Simulation summary

According to PBE0@PBE, a freestanding sheet of brucite MgH2O2 (P-3m1) (N = 2 layers) has an electron affinity (EA) of 0.53 eV.
At the LDA+SOC level, a freestanding sheet of MoSeTe (P6_3mc) (N = 2 layers) (remark: doubtful) shows an electron affinity (EA) of 3.73 eV.
At the DFT-LDA level, a (001) slab of thenardite (Na2SO4) (9.4 Å thick layer) shows an electron affinity (EA) of 2.71 eV.
At the LAK level, a sheet of In6Te3SeS2 (remark: doubtful) shows an electron affinity (EA) of 3.84 eV.
At the DFT (PBEsol) level, a (110) slab of zinc blende SnGe (11.0 Å thick hydrogen-passivated film) shows an electron affinity (EA) of 4.15 eV.
At the DFT-LDA level, a (010) slab of AlGa4InN6 (Cm) (9.8 Å thick layer) shows an electron affinity (EA) of 4.45 eV.
According to DFT (PBE), a (11-20) slab of Al2Ga3As5 (R3m) (6.1 Å thick layer) has an electron affinity (EA) of 4.80 eV.
According to HSE06@PBE, the (11-20) surface of Al2PAs (R3m) (7.9 Å film) has an electron affinity (EA) of 3.95 eV.
According to r2SCAN meta-GGA, the (11-20) surface of InGaPSb (P3m1) (4.2 Å film) has an electron affinity (EA) of 3.84 eV.
According to DFT (PBEsol), the (001) surface of HfZrO4 (P21) (10.4 Å film) has an electron affinity (EA) of 1.51 eV.
According to HSE06+D3(BJ), a (110) slab of rock salt SrTe (4.7 Å thick layer) has an electron affinity (EA) of 2.13 eV. Experimentally, SrTe (Fm-3m) has an electron affinity of 2.4 eV (temperature dependence of conductivity and thermionic emission).
At the vdW-DF-cx level, a freestanding sheet of GeBi2Te4 (R-3m) (N = 2 layers) shows an electron affinity (EA) of 4.24 eV.
At the HSEsol level, a sheet of 1T-SnSe2 (P-3m1) (3 layers) shows an electron affinity (EA) of 5.23 eV. Measurements on SnSe2 (P-3m1) find an electron affinity of 5.18 eV (n-type).
According to DFT-LDA, a freestanding sheet of AlCl3 has an electron affinity (EA) of 2.54 eV.
At the HSE06@PBE level, a (010) slab of AlGa2N3 (Imm2) (14.2 Å thick layer) shows an electron affinity (EA) of 3.36 eV.
At the DFT (PBEsol) level, a (11-20) slab of wurtzite SiGe (P6_3mc) (5.9 Å thick hydrogen-passivated film) shows an electron affinity (EA) of 2.99 eV.